RPBE run on rock-salt RbCl (#225) finished: average high-frequency dielectric constant = 2.143, n∞ (orientational average) = 1.464, birefringence Δn (ne − no) = 0.000 [observed: electronic permittivity = 2.19, refractive index = 1.465 (at 10000 nm)]
optB88-vdW run on TiGe₂ (#63) finished: enthalpy of formation = -0.31 eV/atom
r2SCAN run on AuLi₃I₄ (#139) finished: DOS within ~0.2 eV of EF = 0.086 states/eV per atom
PBE+D3(BJ) run on ZrSSe (#12) (remark: without LO-TO splitting) finished: highest-frequency Γ mode without LO–TO splitting = 311 cm^-1
LAK run on HfGeSi2O8 (I-4m2) finished: effective mass of electrons = 0.41 mₑ
PET-MAD-S 1.6 (machine-learned potential) run on Heusler SnAg₂Li finished: bulk modulus K = 64 GPa
r2SCAN run on Fe₃Pt (#123), in the MnFe₃ lattice finished: net magnetic moment μ = 2.18 μ_B/atom [observed: unstrained Fe3Pt (Cu3Au (L1_2) type, ordered, Pm-3m): saturation moment per atom = 2.2 μB (extrapolated to 0 K, magnetization)]
PBEsol run on HgZn2Se3 (Immm) finished: DOS within ~0.2 eV of EF = 0.372 states/eV per atom
PBEsol run on Ga₂ZnRuSc₄ (#166), -2.25% uniaxial deformation along [0001] finished: average transverse strain = 0.432 %
PBEsol run on CuMnO2 (C2/m), +3.6% shear strain between [001] and [010] (remark: not the ground state) finished: DOS within ~0.2 eV of EF = 0.110 states/eV per atom, near-EF spin polarization = 38.41 %, highest spin moment of any atom = 3.630 μ_B, E_strain = 1.354 meV atom⁻¹, τ = 1.058 GPa [observed: CuMnO2 (C2/m): ordered moment = 3.03 μB (for Mn, roughly, at 4 K, by neutron diffraction, on a powder)]
HSE06@PBE run on Sn₂SbPCl₂, 2D sheet finished: calculated smallest direct gap = 1.478 eV
PBEsol run on Pb₂CGe (#115) finished: DOS within ~0.2 eV of EF = 0.323 states/eV per atom, mean magnitude of the group velocity on the Fermi surface = 4.475 10⁵ m/s, Hill shear modulus = 13.05 GPa, Hill-averaged Young's modulus = 36.36 GPa, second-order elastic constant C11 = 70.09 GPa, second-order elastic constant C12 = 54.44 GPa